DFT results

NaCeP<sub>2</sub>Se<sub>6</sub> in P2<sub>1</sub>/c, monoclinic
functional: revTPSS
net magnetization: 0.10 μ_B/atom

rutile tin(IV) oxide in P4<sub>2</sub>/mnm, tetragonal, using the r²SCAN-relaxed structure
functional: CAM-B3LYP
calculated bandgap: 5.94 eV
observed: band gap = 3.6 eV (bulk)

hexagonal iron monogermanide
functional: DFT (PBEsol)
local spin moment on Fe: 1.40 μB
observed: ordered moment = 1.7 μB (hexagonal, for Fe, neutron diffraction)

manganese tetraboride in P2<sub>1</sub>/c, monoclinic
functional: vdW-DF2
B<sub>0</sub>: 238 GPa
observed: bulk modulus = 254 GPa (monoclinic, Peierls-distorted, synchrotron powder X-ray diffraction in diamond anvil cell)

α-dilanthanum trisulfide
functional: PBE0
formation enthalpy: -2.47 eV atom⁻¹
observed: formation enthalpy = -1184 kJ/mol

Ti5Si3 in P63/mcm
functional: rVV10
volume per atom: 15.5 Å^3/atom
observed: volume = 15.57 Å³/atom (diffraction)

Ba<sub>4</sub>Ge<sub>3</sub>S<sub>9</sub>Cl<sub>2</sub> in P6<sub>3</sub>, hexagonal, geometry from r2SCAN plus rVV10 nonlocal correlation
functional: G0W0 and the Bethe-Salpeter equation, for the lowest exciton, which may be dark or indirect
calculated optical bandgap (E<sub>g</sub>^opt): 3.92 eV
observed: band gap = 2.91 eV (hexagonal)

tetragonal barium molybdate(VI)
functional: hybrid DFT (HSE06)
cell parameter along the c axis: 12.808 angstrom
observed: a = 5.57, c = 12.79 Å (H0_4 type)

CuAl2-type iron digermanide
functional: r2SCAN+D3
formation enthalpy: 0.05 eV atom⁻¹

Na7Co2O6 in C2/c
functional: DFT-LDA
cell parameter a: 14.381 angstrom
b-axis length: 5.579 angstrom
cell parameter along the c axis: 10.276 angstrom
interaxial angle β: 105.60 degrees

beta-germanium disulphide
functional: DFT (PBE)
remark: it relaxed far from the starting structure
formation enthalpy: -0.34 eV atom⁻¹
observed: formation enthalpy = -125 kJ/mol (at 298 K, by fluorine bomb calorimetry)

montebrasite (LiAl(PO<sub>4</sub>)(OH))
functional: B3LYP
calculated bandgap: 8.14 eV

RuGa2 in Fddd
functional: r2SCAN+D4
volume per atom: 13.8 Å^3/atom

fluorite-type lanthanum dihydride
functional: r2SCANh
volume per atom: 15.2 Å^3/atom
observed: volume = 15.00 Å³/atom (diffraction)

pentasilver orthoperiodate in R-3c, rhombohedral, using the r²SCAN-relaxed structure
functional: hybrid DFT (HSE06)
calculated bandgap: 1.10 eV
observed: band gap = 1.4 eV (optical)

orthorhombic silicon monophosphide in Cmc2<sub>1</sub>, orthorhombic
functional: r2SCAN+rVV10
formation enthalpy: -0.17 eV atom⁻¹
observed: formation enthalpy = -15 kcal/mol, or -0.325 eV/atom